Computed values

DFT-r2SCAN predicts that Mo3Sn (space group P4/nmm) has a total magnetic moment per atom of 0.00 μB/atom.

DFT-r2SCAN predicts that rubidium orthoborate (Rb3BO3) (space group #167) has a total magnetic moment per atom of 0.00 μB/atom.

DFT-r2SCAN gives Ti2Ge2Nb2N3 (space group #164) a total magnetic moment per atom of 0.00 μB/atom.

r²SCAN+rVV10 gives Bi8Ni6Co2Zr2Y8CsTe4 (space group #6) a total magnetic moment per atom of 0.00 μB/atom.

r²SCAN+rVV10 predicts that Pb5TlCs6Br18 (space group #2) has a total magnetic moment per atom of 0.00 μB/atom.

DFT-HSE06 gives NiAs-type BaO (space group P63/mmc) a total magnetic moment per atom of 0.00 μB/atom.

DFT-r2SCAN predicts that lead aluminate (PbAl2O4) (space group #33) has a total magnetic moment per atom of 0.00 μB/atom.

r²SCAN+U gives SrFeO3 (space group P63/mmc) a total magnetic moment per atom of 0.00 μB/atom. Experimentally, SrFeO3 (Pm-3m) has a saturation moment per atom of 0.7 μB (in a saturating field, 4 K, pulsed-field magnetization along [111]).

DFT-r2SCAN predicts that low-temperature lawsonite CaAl2Si2O7(OH)2·H2O (space group #33) has a total magnetic moment per atom of 0.00 μB/atom.

r²SCAN+rVV10 gives MoGa6Al7Sb6As7P (space group R3) (remark: the magnetic order is undecided) a total magnetic moment per atom of 0.11 μB/atom.

DFT-r2SCAN gives InNi5Co2 (space group #139) (remark: the magnetic order is undecided) a total magnetic moment per atom of 0.80 μB/atom.

r²SCAN+rVV10 gives Hg2Cd3ZnF12 (space group Pmm2) a total magnetic moment per atom of 0.00 μB/atom.